Simulation summary

1. MgSb2O6 [P-31m]: r2SCAN+rVV10 volume per atom 12 Å³ per atom; vs experimental value: MgSb2O6 (P42/mnm): volume = 10.97 Å³/atom (diffraction)
2. RbSiH3 [R3m, #160]: r2SCAN+rVV10 volume per atom 20 Å³ per atom
3. MgTi3ON3 [P4/mmm, #123]: r2SCAN meta-GGA volume per atom 10 Å³ per atom
4. Si5N7 [P-3]: r2SCAN meta-GGA volume per atom 10 Å³ per atom
5. CaZn [Pm-3m, #221]: DFT (PBE) volume per atom 25 Å³ per atom
6. LiPt2Al4 [R-3m, #166]: r2SCAN meta-GGA volume per atom 15 Å³ per atom
7. CsBiSnSe3 [P3m1, #156]: r2SCAN+rVV10 volume per atom 31 Å³ per atom
8. In3AsSe2S [Cm]: HSE06+D3 volume per atom 27 Å³ per atom